DFT results

Within r2SCANh, Bi8BeIr7O32 in P1 is found to have a volumetric mass density of 9.73 g/cm³ and an energy relative to competing phases of 70 meV per atom.
Within PET-MAD, on structures that it relaxed and DFT didn't, the (100) face of BiIn4Te3 in I4/mmm, #139 (remark: on (100), O next to In, H to Te) is found to have an activation energy for dissociative chemisorption of H2O(g) (ML potential energies and geometries) of 0.88 eV, a dissociation barrier of adsorbed H2O (MLIP, on MLIP-relaxed structures) of 1.34 eV, an energy of the H2O dissociation transition state, optimised and evaluated with a machine-learned interatomic potential of 0.883 eV and a machine-learned force field (MLFF) energy of side-by-side H2O dissociation products at MLFF-optimized geometries of 0.44 eV.
Within r2SCAN+rVV10, the (100) surface of BaPt2P3 in P21/c is found to have a surface formation energy of 1.20 J/m2.
Within an optimally tuned hybrid with spin-orbit coupling, CdSiN2 in Pna21, #33 is found to have a computed VBM–CBM gap of 3.23 eV.
Within DFT-r2SCAN, calcium scandium oxide (CaSc2O4) in Pnma, #62 is found to have a cell volume per atom of 11.7 Å^3/atom. In the lab, it shows a volume of 11.80 Å³/atom (diffraction).
Within DFT-r2SCAN, ThMnAl in Imma is found to have a lowest antisite pair formation energy of 0.24 eV.
Hf4ON in P2/m, #10 was studied in r2SCAN+rVV10, where its formation energy equals -1.68 eV atom⁻¹.
Se on Si's site in 4H-SiC in P63mc was studied in the study of a defect (r2SCAN, against HSE06's band edges), where its defect formation energy for a midgap Fermi level, minimized over the allowed atomic chemical potentials equals 5.25 eV and its E_form (lowest-energy defect site, midgap EF, growth conditions favouring the defect) equals 5.25 eV.
The (101) surface of layered perovskite Sr2MoO4 in I4/mmm was studied in DFT-PBEsol, where its work function Φ equals 2.44 eV.
orthorhombic calcium titanium trioxide in Pnma, #62 was studied in DFT-r2SCAN, where its formation energy equals -3.45 eV atom⁻¹. Experiment gives CaTiO3 (Pnma) a formation enthalpy of -1660.6 kJ/mol (orthorhombic perovskite, 298 K).
Within DFT-r2SCAN, YPd5Se in P4/mmm, #123 is found to have a volumetric mass density of 9.58 g/cm³, an energy relative to competing phases of 79 meV per atom, an atomisation energy per atom of 4.49 eV atom⁻¹ and a N(EF) of 0.53 per eV per atom.
Within RPBE, the (001) face of Gd2GaSn in Amm2, #38 is found to have a H adsorption energy (RPBE) of -0.18 eV, a Cl adsorption energy (RPBE) of -2.27 eV and a RPBE adsorption energy difference E_ads(H) − E_ads(Cl) of 2.10 eV.
NaAlSe2 in I-42d, #122 was studied in DFT-r2SCAN, where its cell volume per atom equals 26.2 Å^3/atom. In the lab, NaAlSe2 (C2/c) shows a volume of 24.88 Å³/atom (diffraction).
The (210) face of In2SbTe in P4/mmm, #123 was studied in r2SCAN+rVV10, where its work function Φ equals 4.44 eV.
FeCo5Ga2 in P4/mmm, #123 was studied in DFT-r2SCAN, where its computed VBM–CBM gap equals 0.00 eV.
Within r2SCAN, against HSE06's band edges, a lead dopant on a tin site (Pb(Sn)) in SnGe3O8 in Immm, #71 is found to have a donor depth below Ec of 3.11 eV and a min(ET − EV, EC − ET) for the deepest defect level of 0.17 eV.
Ta5Ga2Sn in Fmmm, #69 was studied in DFT-r2SCAN, where its rigidity modulus equals 88 GPa and its Young's modulus of elasticity equals 228 GPa.
The (11-23) face of YZrCo7 in R-3m, #166 was studied in DFT-r2SCAN, where its surface formation energy equals 2.18 J/m2.
YCu4Al in Cmmm, #65 was studied in DFT-r2SCAN, where its rigidity modulus equals 55 GPa and its Young's modulus of elasticity equals 143 GPa.
MnCo in P4/nmm, #129 was studied in DFT-r2SCAN, where its lowest antisite pair formation energy equals 0.70 eV.
Within DFT-r2SCAN, the (010) face of La12Y11InO24(O2)12 in Cm, #8 is found to have a surface formation energy of 1.12 J/m2.
Within the RPA on formation and cohesion (on r2SCAN's orbitals), B20 CoGe in P213 is found to have an atomisation energy per atom within the random phase approximation (RPA) of 4.18 eV atom⁻¹.
Within DFT-r2SCAN, CoPt5 in P4/mmm, #123 is found to have a formation energy of -0.07 eV atom⁻¹.
Within DFT-r2SCAN, the (100) surface of Mo2N in I41/amd is found to have a work function Φ of 3.96 eV. When Mo2N (phase not stated) is measured, the work function is 5.33 eV.
Within an optimally tuned hybrid (PBE-based), Sr2HfO4 in P42/ncm, #138 is found to have a tuned short-range Fock exchange fraction α of 26.5 % and a spatial spread of the Wannier orbital on which the hybrid functional is tuned of 1.27 Å².
The (100) surface of Ca2In in Pnma was studied in DFT-r2SCAN (remark: on the first side of (100), O nearest to Ca, H to In), where its ΔE‡_diss(H2O*, r²SCAN) equals 0.16 eV and its TS energy for H2O bond scission calculated with the r2SCAN meta-GGA equals -0.8 eV.
ZnHfF6 in R-3, #148 was studied in r2SCAN+rVV10, where its formation energy equals -3.53 eV atom⁻¹.
Within r2SCAN+rVV10, the (101) face of MgCd2Te3 in Cc, #9 is found to have a surface formation energy of 0.41 J/m2.
Y16BiHf15O56 in R-3m, #166 was studied in DFT-r2SCAN, where its cell volume per atom equals 13.1 Å^3/atom.
Pd3Te2 in Ibam, #72 was studied in DFT-r2SCAN, where its magnetic moment per atom equals 0.00 μB/atom.
ScAu2Al in Fm-3m, #225 (compare: mixture) was studied in DFT-PBEsol, where its V0 (PBEsol) equals 17.23 Å^3/atom and its PBEsol formation energy equals -0.741 eV atom⁻¹.
Within DFT-r2SCAN, calcium yttrium aluminate (CaYAlO4) in R3m, #160 is found to have a volumetric mass density of 3.92 g/cm³, an energy relative to competing phases of 151 meV per atom and an atomisation energy per atom of 6.39 eV atom⁻¹.